Computed values

## In4GaAsSb4 (R3m), at 3 GPa
HISS results
remark: doubtful
theoretical smallest direct gap: 0.395 eV

## Ba3Lu4O9 (#146), +2.4% biaxial strain in the (10-10) plane, other dimensions held
DFT-HSE06 results
theoretical smallest direct gap: 4.806 eV
measured: unstrained Ba3Lu4O9 (R3): band gap = 5.64 eV (powder, diffuse reflectance)

## Ba4Tl3InAs4 (#8)
optPBE-vdW results
theoretical smallest direct gap: 1.100 eV

## Mg5ZnO6 (#123), at 3 GPa
MVS results
theoretical smallest direct gap: 5.044 eV

## Ba2AlSbO6 (#225)
HISS+SOC results
theoretical smallest direct gap: 4.792 eV
shear modulus (Hill average): 108.2 GPa
Young's modulus (Hill average): 270.5 GPa
elastic constant C11: 265.2 GPa
elastic constant C12: 138.1 GPa
elastic constant C44: 154.5 GPa

## B7NP6 (#119), -3.6% uniaxial strain along [001], other dimensions held
DFT-HSE06 results
theoretical smallest direct gap: 1.121 eV
energy relative to the unstrained cell: 17.78 meV/atom
uniaxial stress, positive in tension: -14.82 GPa

## Sc2ZnSnO6 (#146)
DFT-HSE06 results
theoretical smallest direct gap: 4.870 eV

## Cs2HfSe3 (#63)
DD-r2SCANH results
theoretical smallest direct gap: 3.336 eV

## half-Heusler TiIrAs (#216)
WC results
theoretical smallest direct gap: 0.773 eV

## RbCl3 (#166), on the lattice of KCl3
DFT (LDA) results
theoretical smallest direct gap: 2.960 eV

## bismuth tetratitanate (Bi2Ti4O11) (#12)
DD-r2SCANH results
theoretical smallest direct gap: 4.338 eV

## ordered LiMgIn0.5Ga0.5O3 (#5)
DFT-HSE06 results
theoretical smallest direct gap: 4.954 eV

## LiLaSn2O6 (#146)
DFT-PBEsol results
theoretical smallest direct gap: 2.623 eV

## SnGe3S4 (Pm), -1.2% biaxial strain in the (001) plane
Hartree-Fock results
theoretical smallest direct gap: 6.587 eV
measured: Ge0.75Sn0.25S (Pnma): smallest direct gap = 1.43 eV (nanostructure, diffuse reflectance)

## K2MgCdAs2 (P-4m2)
QSGW results
theoretical smallest direct gap: 1.506 eV

## ordered Rb0.5K0.5NbO3 (#160)
HSE12s results
theoretical smallest direct gap: 4.045 eV

## Bi2Te2O7 (C2/m)
DD-r2SCANH+SOC results
theoretical smallest direct gap: 4.779 eV

## Sr6Bi3IBr2 (#12), +3% biaxial strain in the (001) plane
DD-RSH-CAM results
theoretical smallest direct gap: 1.691 eV

## ordered In0.25Al0.75Se (#186)
DD-r2SCANH results
theoretical smallest direct gap: 2.911 eV

## SrLi2S2 (#164)
rev-vdW-DF2 results
theoretical smallest direct gap: 3.770 eV

## CsAgSeF6 (P312), on the lattice of CsKSeF6
r2SCAN0 results
theoretical smallest direct gap: 6.479 eV

## α-PbO2-type calcium chloride
B3PW91 results
theoretical smallest direct gap: 7.495 eV
measured: CaCl2 (Pnnm): band gap = 10.5 eV (single crystal, XPS and quantum yield)

## cubic BaF2 (Fm-3m), +1.6% biaxial strain in the (110) plane
optB88-vdW results
theoretical smallest direct gap: 6.680 eV
measured: unstrained BaF2 (fluorite, Fm-3m): smallest direct gap = 11.0 eV (single crystal, Γ15-Γ1 interband transition, above exciton peak, reflection spectra)

## Na2MgSiS4 (#121)
TASK results
theoretical smallest direct gap: 5.078 eV

## ordered Mg0.5Zn0.5S0.5Se0.5 (#25), at 0.5 GPa
DFT-HSE06 results
theoretical smallest direct gap: 3.212 eV

## Sr2AsI (#166), +1.5% uniaxial strain along [1-100]
GW (G0W0@r2SCAN) results
theoretical smallest direct gap: 2.799 eV

## CsAg2RhF6 (#148), +1.6% uniaxial strain along [11-20], other dimensions held
DFT-HSE06 results
theoretical smallest direct gap: 4.026 eV

## gallium(II) sulfide (GaS) (#58)
HISS results
theoretical smallest direct gap: 3.206 eV
measured: GaS (phase not stated): smallest direct gap = 3.05 eV (single crystal, 77 K)

## BaPb3O4 (#107), on the lattice of SrPb3O4
DFT-HSE06 results
theoretical smallest direct gap: 3.402 eV

## K2NiF4-type Rb2MgF4 (I4/mmm)
vdW-DF3-opt2 results
theoretical smallest direct gap: 6.472 eV

## rutile (titanium dioxide), +3.6% shear strain between [110] and [001]
GFN1-xTB (tight binding) results
theoretical smallest direct gap: 1.471 eV
measured: unstrained TiO2 (rutile, P42/mnm): smallest direct gap = 3.2 eV

## CaGa2SiN4 (#121), at 6 GPa
DFT-HSE06 results
theoretical smallest direct gap: 3.579 eV